Cu2ZnSiSe3S [Cm]
functional: GW (G0W0@r2SCAN)
calculated direct band gap: 1.85 eV
calculated Eg^SOC: 1.83 eV
calculated Eg^dir (with SOC): 1.83 eV

V2GeN [P63/mmc]
functional: r²SCAN
remark: The state that began with all its spins parallel has moments of quite other sizes, and lies 45 meV per spin above this order in r2SCAN, which is far less than in the model. So its spins don't follow the model, and none of these values can be relied on
min. magnon speed: 53 km s⁻¹

SrCo2Zn9 [I41/amd]
functional: r2SCAN + SOC
MCA constant: 0.0054 MJ/m³
magnetic anisotropy energy (MAE): 0.0031 meV per magnetic atom

LaCe2O4Br [P2/m]
functional: HSE06
calculated band-gap energy: 1.90 eV

TcOCl2 [C2/m]
functional: r²SCAN
TCW: 6.6 K

Ir2PtZn6 [P6/mmm]
functional: r²SCAN
electric field gradient (EFG) Vzz at iridium nuclei: -28.3 ×10²¹ V/m²
asymmetry parameter of the electric field gradient at Ir: 0.00
Ir NQCC (absolute value): 559 MHz
highest zero-field quadrupole resonance frequency of the Ir nuclei: 279 MHz
electric field gradient (EFG) Vzz at platinum nuclei: -23.3 ×10²¹ V/m²
asymmetry parameter of the electric field gradient at Pt: 0.00

Hf2CoGe2 [C2/m]
functional: r²SCAN
Young's modulus (Y): 203 GPa
AU: 0.36

inverse perovskite Ti3InN
functional: r²SCAN
remark: With all its spins parallel, the crystal lies 8.0 meV per spin above this order in r2SCAN, which is far more than in the model. So its spins don't follow the model, and none of these values can be relied on
TCW: 103 K

BiNbO4 [P-1], F on O's site, site 2i at 0.46 0.17 0.86, in the growth that favours it most
functional: r2SCAN with HSE06 band edges
remark: further charges may be stable
E_form (EF at midgap): -0.45 eV

Fe2SeS [P4mm]
functional: r2SCAN+rVV10 shifted to the HSE06 gap
n(E ⊥ c) at 589 nm: 3.71
n (E ∥ c, λ = 589 nm): 2.52

cubic perovskite SrSiO3, Eu atom occupying a Sr lattice site, in the growth that favours it most
functional: r2SCAN with HSE06 band edges
defect formation energy at the valence band maximum (q = 0): 0.30 eV

Y2Si [Pnma]
functional: r²SCAN
Curie temperature: 591 K
mean-field transition temperature TMF: 967 K
TCW: 958 K

TiTaMnFe [P4mm]
functional: r2SCAN + SOC
orbital moment μL of Mn with magnetisation parallel to [110]: -0.002 μB
orbital moment μL of Fe with magnetisation parallel to [110]: 0.013 μB

HgPdP2O7 [C2/c], at 300 K
functional: r²SCAN
100 × τ_4ph⁻¹/τ_total⁻¹ for heat-carrying modes: 22
percentage of κ_lat carried by phonon coherences: 16

K2Pd(SO4)2 [P-1], at 300 K
functional: r²SCAN
100 × τ_4ph⁻¹/τ_total⁻¹ for heat-carrying modes: 12
percentage of κ_lat carried by phonon coherences: 15

Hf3O3N2 [Cm], Mn on Hf's site, site 2a at 0.73 0 0.88, in the growth that favours it most
functional: r2SCAN with HSE06 band edges
defect formation energy at the valence band maximum (q = +3): 0.19 eV
defect formation energy at the valence band maximum (q = +2): 0.68 eV
defect formation energy at the valence band maximum (q = +1): 1.25 eV

Bi4SiSe7 [P-3m1], p-type carriers
functional: HSE06 + SOC
highest power factor normalised by the relaxation time at 300 K: 16 ×10¹⁰ W/(m K² s)
highest power factor normalised by the relaxation time at 600 K: 26 ×10¹⁰ W/(m K² s)
highest power factor normalised by the relaxation time at 900 K: 26 ×10¹⁰ W/(m K² s)

Li3BN2 [P21/c], interstitial B
functional: r2SCAN with HSE06 band edges
remark: further charges may be stable
charge-state transition level (3+/1+) referenced to the VBM: 2.20 eV
charge-state transition level (1+/0) referenced to the VBM: 2.90 eV
charge-state transition level (1+/0) under the CBM: 1.80 eV
charge-state transition level (0/1−) referenced to the VBM: 2.95 eV
charge-state transition level (0/1−) under the CBM: 1.75 eV

MgTa2O6 [P42/mnm], W on Ta's site
functional: r2SCAN with HSE06 band edges
number of unpaired electrons (q = -3): 2

Yb2PtGe6 [Amm2]
functional: r²SCAN
electric field gradient (EFG) Vzz at platinum nuclei: -12.2 ×10²¹ V/m²
asymmetry parameter of the electric field gradient at Pt: 0.67

6H-CdI2 [P3m1], p-type carriers
functional: HSE06 + SOC
highest power factor normalised by the relaxation time at 300 K: 11 ×10¹⁰ W/(m K² s)
highest power factor normalised by the relaxation time at 600 K: 27 ×10¹⁰ W/(m K² s)
highest power factor normalised by the relaxation time at 900 K: 40 ×10¹⁰ W/(m K² s)

C28H34N4O4 [P-1]
functional: r2SCAN+rVV10 shifted to the HSE06 gap
Vd: 11

WSeS [P-3m1], electrons
functional: HSE06 + SOC
maximum PF/τ at 900 K with a Seebeck coefficient of at least 100 μV/K in magnitude: 28 ×10¹⁰ W/(m K² s)

Pu2TcAu [P4/mmm]
functional: r²SCAN
Au NQCC (absolute value): 25.4 MHz
highest zero-field quadrupole resonance frequency of the Au nuclei: 12.7 MHz

Pbcn Mo2C(010) on I-42d MgGeAs2(101)
functional: r2SCAN+rVV10
shortest film–substrate distance: 2.23 Å
interface dipole potential: -0.35 eV

MgP4O11 [P2_1/c], p-type carriers
functional: r2SCAN + SOC
remark: The holes are so heavy that they may hop rather than move in bands, which the calculation assumes
highest power factor normalised by the relaxation time at 300 K: 11 ×10¹⁰ W/(m K² s)
highest power factor normalised by the relaxation time at 600 K: 14 ×10¹⁰ W/(m K² s)
highest power factor normalised by the relaxation time at 900 K: 13 ×10¹⁰ W/(m K² s)

InGaP2(001) [P-4m2] [zincblende (100)] on a CaGeN2(001) [I-42d] substrate
functional: r2SCAN+rVV10 with HSE06 band edges
VBO (film relative to the substrate): 1.18 eV
CBO (film relative to the substrate): -1.05 eV

HfNb4Ir5 [P4/mmm]
functional: r²SCAN
electric field gradient (EFG) Vzz at hafnium nuclei: -10.3 ×10²¹ V/m²
Hf NQCC (absolute value): 840 MHz
highest zero-field quadrupole resonance frequency of the Hf nuclei: 180 MHz

CsHgRuBr6 [C2]
functional: r2SCAN+rVV10 shifted to the HSE06 gap
direct-transition absorption coefficient α(589 nm): 13 per μm

ZnTaO3 [P-1]
functional: r2SCAN + SOC
intrinsic Seebeck coefficient along the direction of highest electrical conductivity at 900 K: -9 μV K⁻¹
Seebeck coefficient α without doping (second most conductive axis, T = 900 K): -971 μV K⁻¹
zero-doping Seebeck coefficient at 900 K in the third most conductive principal direction: -570 μV K⁻¹

BaAu2SnS4 [C222_1]
functional: r2SCAN+rVV10
Au NQCC (absolute value): 620 MHz
highest zero-field quadrupole resonance frequency of the Au nuclei: 311 MHz

Y2Ni7 [R-3m]
functional: r²SCAN
total DOS at the Fermi energy: 0.76 per eV per atom
band-structure Sommerfeld coefficient γ_band: 16.20 mJ/(mol K²)
observed: Sommerfeld coefficient = 52.29 mJ/(mol K²) (at low temperatures, by calorimetry, on a polycrystal)